First-principles data

DFT (PBEsol) predicts that the ordered Si₀.₅Ge₀.₂₅Sn₀.₂₅ (010) surface [Fmm2, #42] (14.5 Å film with H-terminated surfaces) has a surface formation energy with respect to the bulk and H₂ molecules of 0.291 J m-2.
vdW-DF predicts that Ba2SrMnO6 [Fm-3m] has a N(E) within ~0.4 eV of EF of 0.687 states/eV per atom, a spin polarization near the Fermi level of 55.51 % and a largest single-site spin moment (m_max) of 1.324 Bohr magnetons.
HSEsol gives V_{Ni} (q = 0) in Pt₂Ni₂Cu₂Al₉ [P3̄m1, #164] (cell size N_atoms = 45) a N(E) within ~0.4 eV of EF of 0.194 states/eV per atom.
r2SCAN meta-GGA predicts that Ga_{Bi} in anti-ThCr2Si2-type La₂BiO₂ (on 1 of 5 sublattice sites) has a N(E) within ~0.4 eV of EF of 0.295 states/eV per atom.
r2SCAN meta-GGA predicts that Ga_{Zn} (site 1 of 3) in RhPd₄Zn₅ [P4/mmm, #123] (on 1 of 20 sublattice sites) has a substitution energy of -0.02 eV.
DFT (PBEsol) gives a neutral Si-on-C antisite in GeSi3C [R-3m] (40-atom cell, from the pure elements) a formation enthalpy of -1.88 eV.
BEEF-vdW gives Zn_{Ir} (site 2 of 3) in Ir₃Co₄Pt [P4mm, #99] (x_Zn = 16.7%) a N(E) within ~0.4 eV of EF of 1.241 states/eV per atom, a spin polarization near the Fermi level of -27.48 %, a M_tot per cell of 12.49 Bohr magnetons and a largest single-site spin moment (m_max) of 1.721 Bohr magnetons.
PET-OMAD-S (machine-learned potential) gives MgHfAs2 [R3m] (remark: without LO-TO splitting) a highest phonon wavenumber at q = 0 (without LO–TO splitting) of 238 1/cm.
HSE06 hybrid DFT predicts that the (110) surface of Ta4WRu [P4/mmm] (9.0 Å film) has a calculated Eg of 0.00 eV.
r2SCAN meta-GGA gives Cᵢ (q = 0) in ordered NbW₀.₅Mo₀.₅ [P4/mmm, #123] (cell size N_atoms = 32) a largest host-atom relaxation distance of 0.327 Å.
BEEF-vdW gives Sc₂IrAl [P4/mmm, #123] a C13 of 87.86 GPa, a C33 of 130.5 GPa, a C44 of 81.14 GPa and a νH of 0.361.
DD-r2SCANH predicts that CsRbPbCd₂Se₄ [Cm, #8] has a calculated Eg of 2.54 eV.
LAK gives a neutral Zr vacancy (site 2 of 2) in Zr2TiGeO8 [Cmm2] (24-atom cell) a M_tot per cell of 4 Bohr magnetons and a largest single-site spin moment (m_max) of 0.981 Bohr magnetons.
r2SCAN+rVV10+SOC gives a two-dimensional (2D) nanosheet of TaW₂S₆ [Cm, #8] (2 monolayers) a N(E) within ~0.2 eV of EF of 0.263 states/eV per atom.
MACE-MPA-0 (machine-learned potential) gives Mn6SiGeC2 [I-42m] a transverse elastic wave velocity in the polycrystal of 3.127 km/s and a Debye temperature from elastic wave velocities of 471.8 K.
rev-vdW-DF2 predicts that Y₄InSnC₂ [P6̄m2, #187] has a N(E) within ~0.4 eV of EF of 0.573 states/eV per atom.
DFT (PBEsol) gives CsCl-type ErZn a lattice parameter a of 3.506 Å, a calculated density of 8.965 g cm⁻³, an average nearest-neighbor distance of 3.036 Å and a closest atom–atom distance of 3.036 Å. When it is measured, a = 3.531 Å (CsCl type).
r2SCAN meta-GGA gives the (100) surface of CaNi2Ga2 [P4/nmm] (6.2 Å film) an E_surf of 1.22 J m-2.
HSE06 hybrid DFT gives PrZnSbO [P4/nmm, #129] a calculated Eg of 0.82 eV.
HSE06 hybrid DFT predicts that the HfFeB₄ (110) surface [Cmmm, #65] (t_film = 11.1 Å) has a calculated Eg of 0.00 eV.
SCAN+rVV10 gives the TiNbMoCo (010) surface [Imm2, #44] (t_film = 8.5 Å) (remark: doubtful: it includes the strain energy of another functional's geometry) an E_surf of 2.55 J m-2.
HSE06 hybrid DFT gives Hf substituting for Ga in V2GaC [P63/mmc] (1 in 8) a N(E) within ~0.4 eV of EF of 0.410 states/eV per atom.
r2SCAN+D3(BJ)-ATM predicts that Ta_{Zr} in ordered Zr₀.₅Ti₀.₅Se₂ [P2/m, #10] (on 1 of 4 sublattice sites) has a N(E) within ~0.4 eV of EF of 0.358 states/eV per atom.
N12-SX predicts that the ordered Mg₀.₈Zn₀.₂Se (112̄0) surface [R3m, #160] (t_film = 4.1 Å) has a calculated Eg of 3.82 eV.
BEEF-vdW gives the In₃Te (001) surface [Pnma, #62] (t_film = 12.9 Å) (remark: doubtful) a N(E) within ~0.2 eV of EF of 0.382 states/eV per atom.
r2SCAN meta-GGA gives Pb substituting for Nb in ferroelectric LiNbO3 [R3c] (1 in 8) a lattice parameter a of 5.158 Å, a c-axis length of 14.01 Å, an average of the 6 shortest interatomic distances from the doping site of 2.145 Å and a change in cell volume per atom of 1.664 %.
r2SCAN meta-GGA gives the Co₂CuAl₂ (110) surface [I4/mmm, #139] (t_film = 6.0 Å) (remark: doubtful: it includes the strain energy of another functional's geometry) an E_surf of 1.69 J m-2.
DFT (PBEsol) predicts that Te_{P} in Mg₂Sn₂PAs₃ [C2, #5] (on 1 of 4 sublattice sites) (remark: doubtful) has a substitution energy of 0.45 eV.
SCAN+rVV10 predicts that Fe_{Ru} in RuAl₆ [Cmcm, #63] (on 1 of 4 sublattice sites) has a N(E) within ~0.4 eV of EF of 0.290 states/eV per atom.
BLYP predicts that the (001) surface of RhPt2Pd8 [C2/m] (5.9 Å film) has a workfunction of 4.63 eV.
rMS-RPBEl predicts that the ordered In₀.₂Al₀.₈P (100) surface [I4̄, #82] (t_film = 8.8 Å) has an electron affinity χ of 4.89 eV.
r2SCAN+rVV10 predicts that SnGeS₃ [P2₁/c, #14] has a lattice parameter a of 7.303 Å, a b of 10.11 Å, a c-axis length of 6.857 Å, a calculated density of 3.909 g cm⁻³, an average nearest-neighbor distance of 2.297 Å and a ∠(a, c) of the conventional cell of 105.1 degrees. As measured, it has b = 10.22, c = 6.873 Å (on the paper's own axes) and a density of 3.879 g/cm³ (monoclinic, calculated from X-ray cell).